## TiNbO4 (space group P-4m2), at 8 GPa
MACE-MPA-0 (machine-learned potential) results
volume: 10.2 Å³/atom

## AsBGaN (space group P-6m2), pressurized to 1.5 GPa
PET-MAD-S 1.6+D3(BJ) (machine-learned potential) results
volume: 16.4 Å³/atom

## SeTe3W2 (space group P3m1), P3m1 atomic arrangement with 7% mixed pairs
rVV10 results
volume: 25.2 Å³/atom

## Mg2N4SiSn (space group I-4)
r2SCAN results
volume: 12.2 Å³/atom

## AgCrSe2 (space group R3m)
PET-OMat-S (machine-learned potential) results
volume: 21.6 Å³/atom
experiment: volume = 20.66 Å³/atom (4 K, diffraction)

## SnWO5 (space group Pm)
SevenNet-0 (machine-learned potential) results
volume: 14.3 Å³/atom

## MgO4Zn3 (space group P3m1), (0001) plane strained biaxially by -0.8%
PET-OMat-S (machine-learned potential) results
volume: 12.3 Å³/atom

## wurtzite ZnS (space group P63mc), -2.4% uniaxial strain along [11-20]
PET-OMAD-S (machine-learned potential) results
volume: 19.0 Å³/atom
experiment: unstrained ZnS (P63mc): volume = 19.81 Å³/atom (diffraction)